PBEsol run on cubic perovskite barium zirconate, N-on-O substitution, doped with 4.17% nitrogen (remark: doubtful) finished: largest spin moment on one atom = 0.432 μB
PBEsol run on ZrTiNbN3 in Imm2, neutral Ti vacancy, 30-atom cell finished: density of states within about 0.4 eV of the Fermi level = 0.392 states/eV per atom
RPBE run on rock-salt scandium nitride, (110) surface, film thickness 11.1 Å finished: density of states within about 0.2 eV of the Fermi level = 0.055 states/eV per atom
PBEsol run on Ge3 Mg2 O8, slab model of the (100) surface, ≈10-Å-thick layer, indices in the ordered crystal's lattice basis finished: electron affinity = 2.3 eV
PBEsol run on half-Heusler HfPtGe in F-43m, (110) surface, 4.3 Å film finished: electron affinity = 4.0 eV
RPBE run on TiMoS2Se2 in P3m1, neutral Mo interstitial, 24-atom cell, from the pure elements (remark: doubtful: it includes the strain energy of another functional's geometry) finished: formation energy = 0.4 eV
HSEsol run on indium gallium sulfide InGaS3 in R3c finished: calculated band gap = 1.3 eV [experiment: InGaS3 (P61): band gap 2.73 eV (imaging spectroscopic ellipsometry)]
r2SCAN+rVV10 run on TiSi (titanium monosilicide) in Cmmm, (010) surface, film thickness 6.2 Å finished: density of states within about 0.2 eV of the Fermi level = 0.702 states/eV per atom
SevenNet-l3i5 (machine-learned potential) run on Ga2AlN3 in P63mc, neutral N vacancy (next to 3 Al and 1 Ga), 36-atom cell, from the pure elements finished: formation energy = 5.8 eV
PBE run on lanthanum ruthenium silicide LaRu3Si2 in P6/mmm, Ga-on-Si substitution, doped with 25% gallium finished: density of states within about 0.4 eV of the Fermi level = 0.904 states/eV per atom
LDA run on SrCdF4 in R-3m, (11-20) surface, 7.9 Å film finished: ionization potential = 7.0 eV
rSCAN run on cubic strontium fluoride in Fm-3m, (111) surface, film thickness 16.9 Å finished: electron affinity = 1.1 eV